First-principles data

When Sr2CuTeO6 (I4/m) is measured, the ordered moment is 0.69 μB (for Cu, at 1.5 K, by neutron diffraction). We ran GGA-PBE on double perovskite strontium copper tellurate and found that its maximum local spin moment is 0.586 μ_B.

We ran GGA-PBEsol on Cu2NiSe3 (space group P-6m2, no. 187) (at a pressure of 4.5 GPa) (remark: doubtful: the smearing may have much effect on the result) and found that its maximum local spin moment is 0.001 μ_B.